First-principles data

Ga5As3Te3 (Pmm2, #25); PBEsol+D3(BJ); density of states N(E) averaged over approximately E_F ± 0.4 eV: 0.080 states/eV per atom
Fe4Mn8Y (I4/mmm, #139), neutral vacancy on the Mn sublattice (V_Mn) (10-fold site), simulation box of 26 atoms; DFT (r2SCAN); density of states N(E) averaged over approximately E_F ± 0.4 eV: 0.920 states/eV per atom; spin polarisation of the electronic states near the Fermi level: -49.95 %; total spin moment per cell: 72.9 μ_B; maximum atom-resolved spin moment: 3.821 μ_B
Zr3O (P6_322, #182), H incorporated on the O sublattice (H_O), 1/6 substitution; AM05 (remark: doubtful: it includes the strain energy of another functional's geometry); substitution energy: 5.2 eV
InCo4S8 (001) (F-43m, #216), t_film = 4.8 Å; PBEsol+DMFT; maximum long-time d-shell magnetic moment in the paramagnetic phase: 0.429 μ_B; largest instantaneous d-shell magnetic moment: 1.496 μ_B; mass enhancement m*/m: 1.501
BaGeN2 (I-42d, #122); DFT (r2SCAN); median optical transition energy: 6.863 eV
BiSn3Cu2Au2 (P3m1, #156), neutral interstitial C atom (C_i), supercell size: 32 atoms, reference: pure elements; SOGGA (remark: doubtful: it includes the strain energy of another functional's geometry); energy of formation: 3.7 eV
Fe3Te4 (R-3, #148), P incorporated on the Te sublattice (P_Te) (3-fold site), 1/16 substitution; DFT (r2SCAN); lattice parameter a: 9.914 Å; lattice parameter c: 11.41 Å; mean distance between the dopant and its 3 nearest neighbours: 2.249 Å; change in average atomic volume: -1.083 %
ε-FeSi-type nickel monosilicide, vanadium incorporated on the Si sublattice, 1/16 substitution; r²SCAN+SOC; substitution energy: -0.3 eV
Ga2SbS4 (100) (I4/m, #87), t_film = 14.4 Å; AM05 (remark: doubtful: it includes the strain energy of another functional's geometry); surface energy per unit area: 0.2 J/m^2
Sc2Fe3Cu (P63/mmc); r²SCAN+rVV10; calculated E_gap: 0.0 eV
chalcopyrite CdGeP2 (I-42d), Co substituting for Cd, 1 in 10; DFT (r2SCAN); total spin moment per cell: 3 μ_B; maximum atom-resolved spin moment: 2.171 μ_B
AuTi, (100)-oriented film, ≈14-Å-thick layer; hybrid DFT (HSE06); net magnetic moment μ: 0.7 μ_B/atom
PtIrTiMg (I-4m2, #119); rMS-RPBEl (remark: doubtful: it includes the strain energy of another functional's geometry); formation energy per atom: -0.8 eV per atom
IrNaS2 (11-20) (P-3m1, #164), t_film = 3.6 Å; DFT-PBEsol; surface energy per unit area: 0.9 J/m^2
Sn2Au3Yb2 (C2/m, #12), neutral vacancy on the Yb sublattice (V_Yb) (next to 7 Au, 6 Sn and 1 Yb), supercell size: 42 atoms, reference: pure elements; SevenNet-l3i5 (machine-learned potential); energy of formation: 2.5 eV
SnIrHf (110) (F-43m, #216), t_film = 8.9 Å; DFT (r2SCAN); work function: 4.1 eV
α-strontium metasilicate (C2/c, #15), Ag incorporated on the Sr sublattice (Ag_Sr) (site 2 of 2), 1/6 substitution; DFT-PBEsol; calculated widest gap in the density of states around E_F: 3.320 eV; calculated energy of the lowest unoccupied state relative to the highest occupied state: 0.504 eV
Cu2FeSnS4 (P-42m), neutral Fe vacancy, 32-atom cell; hybrid DFT (HSE06); total spin moment per cell: 5.537 μ_B; maximum atom-resolved spin moment: 3.795 μ_B
CuRhCa3 (Pmmn, #59); r²SCAN+SOC; volume per atom: 25 Å³ per atom
TlSr, (110)-oriented film, roughly 8 Å in thickness, outermost Sr sites occupied by Mg; DFT (r2SCAN) (remark: doubtful); density of states N(E) averaged over approximately E_F ± 0.2 eV: 0.679 states/eV per atom
Sc6YLa (P-6m2, #187), neutral Y self-interstitial (Y_i), supercell size: 24 atoms, reference: pure elements; hybrid DFT (HSE06) (remark: doubtful: it includes the strain energy of another functional's geometry); energy of formation: 1.5 eV
Sn4Pt3 (C2/m, #12); hybrid DFT (HSE06) (remark: doubtful: it includes the strain energy of another functional's geometry); formation energy per atom: -0.6 eV per atom
Al5NAs4 (010) (Cm, #8), t_film = 7.7 Å; hybrid DFT (HSE06); calculated E_gap: 2.0 eV
double perovskite Ba2NaO6I; DFT-PBEsol; lattice parameter a: 8.372 Å; density: 5.893 g cm⁻³; average distance between Ba and its 12 nearest neighbours: 2.965 Å [experimental value: a = 8.334 Å (time-of-flight neutron powder diffraction)]